DFT results

When monoclinic hafnium tetrachloride in P2/c, #13 (-1% uniaxial strain along [100]) is calculated with LDA, the cell volume per atom is 23.3 Å3/atom. Experiment gives unstrained HfCl4 (P2/c) a volume of 27.35 Å³/atom (diffraction). When rhombohedral HgPbS2 in R3m, #160 (at 1.5 GPa) is calculated with r2SCAN+D3(BJ), the lattice parameter a is 3.932 angstrom, the c is 20.53 angstrom, the mass per unit volume is 8.556 g/cm^3, the mean NN distance is 2.790 angstrom, the smallest first-neighbour distance of sulfur is 2.722 angstrom and the d_max from S to its first coordination shell is 2.943 angstrom. When HfWVC2 in R3m is calculated with LDA (remark: doubtful: it includes the strain energy of another functional's geometry), the formation energy from the elements is -0.47 eV per atom. We ran PBE on TiPtS2Se2 in P3m1 (on the lattice of SnPtS2Se2) (remark: doubtful) and found that its average DOS within approximately ±0.2 eV of the Fermi level is 0.331 states/eV per atom. We ran PBE on tetragonal ordered AgAl0.5Ga0.5Se2 in I-4, #82 (remark: without LO-TO splitting) and found that its ω_max(Γ) is 329 cm⁻¹. When α-copper indium diselenide (at 0.5 GPa) is calculated with LDA, the lowest zone-centre optic mode frequency (negative when imaginary) is 57.07 cm⁻¹. When spinel MgGa2O4 in Fd-3m (at 6 GPa) is calculated with PBE, the computed E_gap is 3.63 eV. When triclinic ZrCaC4 in P-1, #2 (+2.4% biaxial strain in the (001) plane) is calculated with PBEsol, the lattice parameter a is 3.600 angstrom, the b-axis length is 4.009 angstrom, the c is 6.282 angstrom, the mass per unit volume is 3.837 g/cm^3, the mean NN distance is 1.664 angstrom and the smallest first-neighbour distance of zirconium is 2.277 angstrom. When rhombohedral ordered GaP0.5As0.25Sb0.25 in R3m, #160 is calculated with MACE-MPA-0 (machine-learned potential), the elastic modulus C44 is 31.16 GPa, the Poisson's ratio (Hill) is 0.279, the empirical Vickers hardness estimate is 4.966 GPa, the longitudinal acoustic velocity (polycrystalline average) is 4.765 km s⁻¹, the aggregate shear-wave velocity VS is 2.639 km s⁻¹ and the Debye temperature from elastic wave velocities is 305.0 K. We ran SevenNet-0+D3(BJ) (machine-learned potential) on cubic perovskite lead metagermanate (+2% uniaxial strain along [001]) and found that its strain energy is 2.237 meV/atom and its applied uniaxial stress (σ > 0 for tension) is 3.060 GPa. When β-zinc pyrophosphate (at 3 GPa) is calculated with SevenNet-0 (machine-learned potential), the cell volume per atom is 10.9 Å3/atom. In experiments on Zn2P2O7 (C2/c) at ambient pressure, the volume is 11.02 Å³/atom (350 K, diffraction). When rhombohedral V2Ti3CN4 in R-3m, #166 is calculated with MACE-MPA-0 (machine-learned potential), the formation energy from the elements is -1.34 eV per atom. When GaAl3As4 in P-4m2 is calculated with LDA, the lowest zone-centre optic mode frequency (negative when imaginary) is 69.55 cm⁻¹. We ran PW91 on orthorhombic Ti2HfBa3O9 in Pmm2, #25 and found that its electron effective mass is 0.76 m0. When rhombohedral In2CTe in R3m, #160 is calculated with PBEsol, the lattice parameter a is 3.947 angstrom, the c is 21.68 angstrom, the mass per unit volume is 6.287 g/cm^3, the mean NN distance is 2.362 angstrom, the smallest first-neighbour distance of indium is 2.173 angstrom and the d_max from In to its first coordination shell is 2.304 angstrom. When cubic GeSnO3 in Pm-3m, #221 is calculated with LDA, the computed lowest direct bandgap is 2.417 eV. We ran PBE on rhombohedral sodium bismuthate in R-3, #148 (on the lattice of NaNbO3) and found that its electron effective mass is 0.37 m0. When AgCo2Ni in P4mm is calculated with revTPSS, the total magnetic moment per atom is 1.02 μB per atom. We ran PBEsol on orthorhombic AlCoAgTi in Pmmm, #47 and found that its mass per unit volume is 7.097 g/cm^3, its mean NN distance is 2.574 angstrom, its lattice parameter a is 3.072 angstrom, its b-axis length is 4.131 angstrom, its c is 4.455 angstrom and its mean distance d_avg of the 8 nearest atoms from the Ag site is 2.640 angstrom. When BaHfO2S in P4/mmm is calculated with PBE, the electron effective mass is 0.39 m0. We ran PW91 on orthorhombic ordered MoGe0.5Si1.5 in Amm2, #38 (on the lattice of Ta2GeSi3) and found that its average DOS within approximately ±0.2 eV of the Fermi level is 0.146 states/eV per atom. When rhombohedral ZnPb3SeTe3 in R3m, #160 is calculated with PBE, the cell volume per atom is 40.3 Å3/atom. When monoclinic ordered GaSb0.75As0.25 in Cm, #8 is calculated with PBE, the lattice parameter a is 16.00 angstrom, the b-axis length is 4.309 angstrom, the c is 7.441 angstrom, the mass per unit volume is 5.257 g/cm^3, the mean NN distance is 2.597 angstrom and the conventional unit-cell parameter β is 117.7 degrees. When SnGeSiN4 in Pm (-2% biaxial strain in the (001) plane) is calculated with PBE, the cell volume per atom is 13.0 Å3/atom. When a sheet of CoWS2Br2 is calculated with PBE (remark: doubtful), the workfunction is 4.89 eV. When orthorhombic In3Cu in Immm, #71 is calculated with r2SCAN+rVV10, the computed E_gap is 0.00 eV. We ran PBE on monoclinic NiCo4Rh in Cm, #8 (+2% biaxial strain in the (001) plane) and found that its d_max from Ni to its first coordination shell is 2.645 angstrom and its ε⊥ (normal to the (001) plane) is -1.924 %. When a freestanding sheet of lithium tetrabromogallate is calculated with HSE06, the CBM depth below vacuum is 4.59 eV. We ran HSE06@PBE on LiInO2 in R-3m and found that its computed E_gap is 3.88 eV. Experimentally, LiInO2 (I41/amd) has an optical gap of 4.0 eV (from a Tauc plot, at an unstated temperature, by diffuse reflectance, on a powder). When In8N5P3 in P3m1 (+1.5% biaxial strain in the (0001) plane) is calculated with PBE, the ε⊥ (normal to the (0001) plane) is -1.132 %. We ran SCAN on Ga2AsSb in P3m1 and found that its formation energy from the elements is -0.23 eV per atom. We ran r2SCAN+rVV10 on HgSn2ZnO4 in P4mm and found that its computed E_gap is 0.00 eV.